DFT results

## Pb3Ti2SnO9 (P4mm)
HSE03 results
theoretical lowest direct band-gap energy E_dir: 3.343 eV

## AlInO3 (Cc), [010] axis strained uniaxially by +1.5%
GLLB-SC results
theoretical lowest direct band-gap energy E_dir: 4.913 eV

## BaLa2O6Zr (P21/c)
hybrid DFT (HSE06) results
theoretical lowest direct band-gap energy E_dir: 3.821 eV

## GeO4Sn3 (P4mm), P = 3 GPa
DFT (PBE) results
theoretical lowest direct band-gap energy E_dir: 0.206 eV

## Hf3N8Si3 (P-6), lattice parameters set to Ge3Si3N8 values
BLYP results
theoretical lowest direct band-gap energy E_dir: 1.415 eV

## SiGe (C2/m)
DFT (PBEsol) results
theoretical lowest direct band-gap energy E_dir: 0.774 eV

## AlAs4Ga5P2 (R3)
DFT (r2SCAN) results
theoretical lowest direct band-gap energy E_dir: 1.341 eV

## CdIn2O6Zn2 (R3m), (11-20)-plane biaxial strain: -0.8%
DFT (PBE) results
theoretical lowest direct band-gap energy E_dir: 0.432 eV

## antifluorite K2Te
DFT (r2SCAN) results
theoretical lowest direct band-gap energy E_dir: 2.638 eV

## Mg2Cd3SeTe4 (Cm), +1.5% uniaxial strain along [010]
PBE0@PBE results
theoretical lowest direct band-gap energy E_dir: 2.536 eV

## O4TiZr (Pmma), (001)-plane biaxial strain: -4.5%
hybrid DFT (HSE06) results
theoretical lowest direct band-gap energy E_dir: 4.225 eV
experiment: unstrained O4TiZr (alloy, Pbcn): band gap 3.65 eV (diffuse reflectance at room temperature)

## OSn, nanosheet, uniaxially strained by +2.4% along a shortest lattice vector
DFT (PBE) results
theoretical lowest direct band-gap energy E_dir: 3.111 eV

## Mg3S4Se4Zn5 (Pm), under uniaxial strain of +1.5% in the [010] direction, other dimensions fixed
HSE06@PBE results
theoretical lowest direct band-gap energy E_dir: 2.908 eV

## PbS2Zn (P63mc), lattice parameters set to PbZnSe2 values
HSE06@PBE results
theoretical lowest direct band-gap energy E_dir: 2.034 eV

## half-Heusler AsCoTi
GW (G0W0 from PBE) results
theoretical lowest direct band-gap energy E_dir: 2.165 eV

## BaInP (I41md)
PBE0 results
remark: doubtful: the step to a band edge, which was taken from another method's bands, may not hold here
theoretical lowest direct band-gap energy E_dir: 0.827 eV

## GeSSe3Sn, nanosheet
hybrid DFT (HSE06) results
theoretical lowest direct band-gap energy E_dir: 1.173 eV

## zinc-blende TeZn, (001)-plane biaxial strain: +1.6%
hybrid DFT (HSE06) results
theoretical lowest direct band-gap energy E_dir: 1.805 eV
experiment: unstrained TeZn (F-43m): band gap 2.26 eV

## GaIn2N4Y (Pm)
hybrid DFT (HSE06) results
theoretical lowest direct band-gap energy E_dir: 1.740 eV

## CuGaInLiO4 (P3m1)
HSEsol results
theoretical lowest direct band-gap energy E_dir: 2.527 eV

## HfPtS4 (P2/m), +3% biaxial strain in the (100) plane
r2SCAN+D3(BJ) results
theoretical lowest direct band-gap energy E_dir: 1.147 eV

## spinel Y2CdS4 (Fd-3m), at 1 GPa
DFT (r2SCAN) results
theoretical lowest direct band-gap energy E_dir: 1.564 eV

## 3R-MoSSe (R3m), -3% biaxial strain in the (0001) plane, other dimensions held
GW (G0W0 from PBE) results
theoretical lowest direct band-gap energy E_dir: 2.161 eV

## Ge4Te3S, sheet, +2.4% biaxial strain in its plane
PBE0@PBE results
theoretical lowest direct band-gap energy E_dir: 2.196 eV

## Cu2TiWO6 (R-3), on the lattice of Cu2ZrWO6
DFT (PBEsol) results
remark: doubtful: the gap is so narrow that the bands may be crossed or inverted
theoretical lowest direct band-gap energy E_dir: 0.178 eV

## AlInPSb (Pmm2), [100] axis strained uniaxially by +2.25%
HSE06@PBE results
theoretical lowest direct band-gap energy E_dir: 0.990 eV

## In8SSeTe6 (Cmm2), [001] axis strained uniaxially by +1%
PBE0 results
theoretical lowest direct band-gap energy E_dir: 1.155 eV

## O13Pb4Sb2Sn2 (Imm2)
hybrid DFT (HSE06) results
theoretical lowest direct band-gap energy E_dir: 2.883 eV

## O8P2Ra2Sr (R-3m)
DFT (PBEsol) results
theoretical lowest direct band-gap energy E_dir: 5.422 eV

## BiSbTe3 (Pmc21), (001)-plane biaxial strain: +0.8%
HSE06@PBE results
theoretical lowest direct band-gap energy E_dir: 0.732 eV

## Al2Ga2P3As (Pm)
GW (G0W0 from PBE) results
theoretical lowest direct band-gap energy E_dir: 2.138 eV

## InN2Sc (P4/mmm), under uniaxial strain of +1% in the [001] direction, other dimensions fixed
GW (G0W0 from PBE) results
theoretical lowest direct band-gap energy E_dir: 1.667 eV